DFT results

- UO2 in Fm-3m: r²SCAN+U theoretical minimum direct band gap 1.26 eV, theoretical Eg (with SOC) 1.13 eV; vs experimental value: band gap = 2.3 eV, band gap = 2.1 eV (fluorite (cubic), single crystal, spectroscopic ellipsometry)